Simulation summary

With GFN1-xTB (tight binding), we obtain for 51R-SiC (space group R3m) (+2.4% uniaxial strain along [0001]) a calculated band gap of 2.21 eV. Experiment gives unstrained SiC (4H, P63mc) a band gap of 3.26 eV (below 5 K).

Calculations on beta-MoTe2 (at 2 GPa) with r²SCAN+D3(BJ) yield a calculated band gap of 0.00 eV. When MoTe2 (P21/m) is measured, the band gap is 0.01 eV (film, 1 layer, Arrhenius fit of resistance near charge neutrality).

Calculations on Hf4TaNbSe6Te6 (space group P1) with PBEsol+DMFT yield a calculated band gap of 0.00 eV.

Calculations on C4H5N3O5 (space group P-1) with HSE06+D3(BJ) yield a calculated band gap of 3.51 eV.

With HSEsol, we obtain for Cu2SiSe3 (space group P21/c) a calculated band gap of 1.86 eV.

Calculations on HfZr2VN4 (space group Cm) (uniaxially strained by -1.5% along [100]) with HISS yield a calculated band gap of 0.00 eV.

Calculations on Cs2Te3 (space group Cmc21) (uniaxially strained by +2% along [100]) with HSE06@PBE yield a calculated band gap of 1.08 eV.

With HSE03, we obtain for Na3TaF8 (space group C2/c) a calculated band gap of 6.80 eV.

With N12-SX, we obtain for AsNS2F6 (space group C2/m) (at 2 GPa) a calculated band gap of 3.35 eV.

With AM05, we obtain for WPS5 (space group C2/c) a calculated band gap of 0.00 eV.

Calculations on Sc4CoNi3Ga8 (space group Cm) with HSE06 yield a calculated band gap of 0.00 eV.

With HSE06, we obtain for Co2Ni2Cu3 (space group Imm2) (at 16 GPa) a calculated band gap of 0.00 eV.